Simulation summary

compound  symmetry  method  computed band gap [eV]  lab value
La2SrC  P-3m1, no. 164  r2SCAN  0.00  -
copper indium telluride (CuInTe2)  I-42d, no. 122  GW (G0W0 from r2SCAN)  0.96  band gap 0.95 eV